DFT results

With DFT (PBEsol), we obtain for neutral antisite titanium on the silver sublattice in Sc₂AgTiN₄ (P6̄m2, hexagonal) (pure-element reservoirs, 32-atom supercell) a formation energy E_f of -7.1 eV. With PET-OMat-S (machine-learned potential), we obtain for a neutral N vacancy (next to 1 In and 5 Y) in Y2InN3 (I4/mmm) (30-atom cell, from the pure elements) a formation energy E_f of 2.4 eV. Calculations on LiB₃C₃ (Amm2, orthorhombic) with DFT (PBEsol) (remark: doubtful) yield a lattice parameter along the a axis of 3.506 angstrom. With DFT (PBE), we obtain for Ba₂HfO₄ (001) (I4/mmm, tetragonal) (20.3 Å thick film) a surface energy σ of 0.5 J/m^2. With r2SCAN meta-GGA, we obtain for YSc₅N₆ (P2/m, monoclinic) (remark: doubtful) a CBM effective mass of 0.23 m_0. With DFT (PBE), we obtain for MoCoSi (F4̄3m, cubic) a lowest zone-centre optic mode frequency (negative when imaginary) of 260.9 cm^-1. Calculations on an isolated sheet of 2H-molybdenum(IV) telluride (P6₃/mmc, hexagonal) (1-layer-thick film) with DFT-LDA (remark: doubtful: it includes the strain energy of another functional's geometry) yield a formation energy from the elements of -0.2 eV per atom. Calculations on Al substituting for Si in Si4GeC3 (P-43m) (1 in 16) with PET-OMat-S (machine-learned potential) yield an energy of substitution of 0.2 eV. With WC, we obtain for AlBN2 (P3m1) a theoretical E_gap of 4.1 eV. With PBE+D3(BJ), we obtain for ordered InP₀.₅As₀.₅ (112̄0) (R3m, rhombohedral) (8.6 Å thick film) (remark: doubtful: it includes the strain energy of another functional's geometry) a surface energy σ of 0.7 J/m^2. Calculations on a neutral sulfur vacancy in pyrite copper disulphide (24-atom simulation cell, S-rich chemical potentials) with DFT (PBE) yield a formation energy E_f of 0.9 eV. Calculations on a neutral selenium vacancy (site 1 of 7) in Hf₃TaSe₇Te (P3m1, trigonal) (pure-element reservoirs, 36-atom supercell) with r2SCAN meta-GGA (remark: doubtful: it includes the strain energy of another functional's geometry) yield a formation energy E_f of 3.9 eV. When HgSe (F-43m) is measured, the band gap is 0.0 eV (zero-gap material). Calculations on zinc-blende mercury(II) selenide with r2SCAN meta-GGA yield a theoretical E_gap of 0.0 eV. With PBE0@PBE, we obtain for an isolated sheet of CdTeMoO₆ (P4̄2₁m, tetragonal) (1-layer-thick film) an ionisation energy of 9.3 eV. With HSE06 hybrid DFT, we obtain for a (101) film of AgO (about 8 Å thick) (remark: doubtful: this k-mesh is coarse for a metal) an electron work function of 5.7 eV. Calculations on a neutral B interstitial in L10 NiFe (P4/mmm) (32-atom cell) with DFT (PBEsol) yield an electronic density of states near the Fermi level (within about 0.4 eV) of 0.825 states/eV per atom, a spin polarisation near the Fermi level of -28.61 %, a total spin moment per cell of 48.88 μ_B and a largest local spin magnetic moment μ_spin of 2.553 μ_B. With DFT (PBEsol), we obtain for TiFe₃Co₂ (Cmmm, orthorhombic) (remark: doubtful) a net magnetization of 1.5 μB per atom. With DFT (PBEsol), we obtain for carbon on the nitrogen site in BaSrNBr (R3m, rhombohedral) (1 out of 7) a total spin moment per cell of 1 μ_B. With DFT (PBE), we obtain for copper (110) (7.5 Å thick film) (remark: doubtful) an electronic density of states near the Fermi level (within about 0.2 eV) of 0.343 states/eV per atom. With PET-MAD-S 1.6 (machine-learned potential), we obtain for a neutral boron interstitial in MnP-type platinum monosilicide (32-atom simulation cell, Si-rich chemical potentials) a formation energy E_f of 3.8 eV. With rev-vdW-DF2, we obtain for neutral antisite tin on the sulfur sublattice (next to 1 Mo and 2 Sn) in MoReSn₂S₈ (Pmm2, orthorhombic) (supercell size: 24 atoms) an average nearest-neighbor outward relaxation at the defect site of 0.104 angstrom and a maximum host-atom displacement Δr_max of 1.124 angstrom. As measured, BaZr0.5Sn0.5O3 (alloy, Pm-3m) has a band gap of 4.2 eV (UV-vis diffuse reflectance at room temperature). With DFT (PBEsol), we obtain for Ba₂ZrSnO₆ (P4/mmm, tetragonal) a theoretical widest gap in the density of states around EF of 3.334 eV and a theoretical E_gap (HOMO-LUMO) of 3.334 eV. Calculations on PbGeCSi (112̄0) (P3m1, trigonal) (3.8 Å thick film) with DFT (PBEsol) yield an EA of 3.9 eV. Calculations on CoPt₂Ni (110) (Pmmm, orthorhombic) (8.6 Å thick film) with LDA (VWN) yield a net magnetization of 0.8 μB per atom.